ordered Hf₀.₅Ti₀.₅Rh₃ (space group P4/mmm, tetragonal), (001) plane strained biaxially by +1.2% / HSE06 hybrid DFT / density of states within about 0.2 eV of the Fermi energy: 0.641 states/eV per atom / elastic strain energy: 4.805 meV/atom / average in-plane stress (tensile positive): 4.303 GPa
NbP (niobium phosphide) (space group Pnma, orthorhombic) / PET-OMat-S (machine-learned potential) / V/N: 15.4 Å³/atom
Ca₃Cl₂Fe₂O₅ (space group I4/mmm, tetragonal) / DFT (PBEsol) / calculated band gap Eg: 0.00 eV; vs measured: optical gap = 2.08 eV (from a direct-gap Tauc fit, at an unstated temperature, by optical absorption)
Br₃C₂N (space group P2₁/c, monoclinic), under an applied pressure of 1.5 GPa / DFT-LDA (remark: doubtful) / hole effective mass (harmonic mean over directions): 2.662 mₑ